When Ca2Ir3Al9 (Cmcm) is measured, the volume is 16.87 Å³/atom (293 K, diffraction). According to r2SCAN meta-GGA, Ca2Ir3Al9 in #63 has a volume of 16.9 Å³ per atom.

Experiment gives CsNdTe2 (R-3m) a volume of 40.78 Å³/atom (diffraction). According to r2SCAN+rVV10, CsNdTe2 in R-3m has a volume of 41.3 Å³ per atom.

According to r2SCAN meta-GGA, Cs3LaF6 in #12 has a volume of 25.6 Å³ per atom.

When PtBi2 (Pa-3) is measured, the volume is 25.09 Å³/atom (diffraction). At the r2SCAN meta-GGA level, PtBi2 in P31m shows a volume of 26.8 Å³ per atom.

At the r2SCAN+rVV10 level, Mg2SnSe4 in #62 shows a volume of 24.9 Å³ per atom.

At the r2SCAN meta-GGA level, half-Heusler yttrium palladium bismuthide shows a volume of 24.9 Å³ per atom.

According to r2SCAN meta-GGA, LuCo3 in #221 has a volume of 13.8 Å³ per atom.

At the r2SCAN+rVV10 level, SrAgTeF in #129 shows a volume of 22.3 Å³ per atom.

According to DFT (PBEsol), Th5AsSe4 in #71 has a volume of 25.5 Å³ per atom.

According to r2SCAN meta-GGA, PrPdIn in #189 has a volume of 23.6 Å³ per atom.

According to r2SCAN meta-GGA, V2Sb in #59 has a volume of 17.6 Å³ per atom.

At the r2SCAN meta-GGA level, LaMg3Mn2O8 in #38 shows a volume of 11.3 Å³ per atom.

At the r2SCAN+rVV10 level, Ag2BeSnTe4 in #82 shows a volume of 29.9 Å³ per atom.

In experiments on TiB (Pnma), the volume is 10.67 Å³/atom (diffraction). At the r2SCAN+rVV10 level, CrB-type titanium monoboride shows a volume of 10.5 Å³ per atom.

According to r2SCAN+rVV10, Ni3S8 in #148 has a volume of 15.9 Å³ per atom.

At the r2SCAN meta-GGA level, CuAl2Cr3S8 in #160 shows a volume of 17.5 Å³ per atom.